{"formula": "MgPd2Sn", "sg": "Fm-3m", "xc": "PET-MAD-S 1.6 (machine-learned potential)", "remark": "without LO-TO splitting", "ω_max(Γ) [1/cm]": 237}
{"formula": "Cd2STe", "sg": "I-42d", "xc": "DFT (PBEsol)", "remark": "without LO-TO splitting", "ω_max(Γ) [1/cm]": 269}
{"formula": "Pt6Zn2N", "sg": "Fm-3m", "xc": "hybrid DFT (HSE06)", "remark": "without LO-TO splitting", "ω_max(Γ) [1/cm]": 470}
{"formula": "HgHf2Ti", "sg": "P4/mmm", "xc": "MACE-MPA-0 (machine-learned potential)", "remark": "without LO-TO splitting", "ω_max(Γ) [1/cm]": 204}
{"formula": "LuTiAl6", "sg": "P4/mmm", "xc": "DFT (PBEsol)", "remark": "without LO-TO splitting", "ω_max(Γ) [1/cm]": 330}
{"formula": "CaGa2Se2Te2", "sg": "Cccm", "xc": "DFT (PBEsol)", "remark": "without LO-TO splitting", "ω_max(Γ) [1/cm]": 261}
{"formula": "2H-CuAlO2", "sg": "P63/mmc", "case": "+1.6% biaxial strain in the (10-10) plane", "xc": "rigid-ion Morse (force field)", "remark": "without LO-TO splitting", "ω_max(Γ) [1/cm]": 908, "experimental value": "unstrained CuAlO2 (delafossite 3R, R-3m): highest zone-centre phonon 773 cm⁻¹ (powder, 300 K, Raman spectroscopy)"}
{"formula": "ZrFeRhGa", "sg": "F-43m", "case": "(001) in-plane biaxial strain of +0.75%", "xc": "DFT (PBEsol)", "remark": "without LO-TO splitting", "ω_max(Γ) [1/cm]": 226}
{"formula": "MgSrF2", "sg": "R-3m", "xc": "DFT (PBEsol)", "remark": "without LO-TO splitting", "ω_max(Γ) [1/cm]": 306}
{"formula": "Mo3Ir", "sg": "Pm-3n", "case": "+1% uniaxial strain along [111]", "xc": "PET-OMat-S (machine-learned potential)", "remark": "without LO-TO splitting", "ω_max(Γ) [1/cm]": 262}
{"formula": "Sn6SiO8", "sg": "F-43m", "case": "shear strain of +3.38% between the [110] and [001] directions", "xc": "DFT (PBEsol)", "remark": "without LO-TO splitting", "ω_max(Γ) [1/cm]": 830}
{"formula": "RbCdInBr6", "sg": "P312", "case": "using the RbCdInCl6 cell parameters", "xc": "DFT (r2SCAN)", "remark": "without LO-TO splitting", "ω_max(Γ) [1/cm]": 212}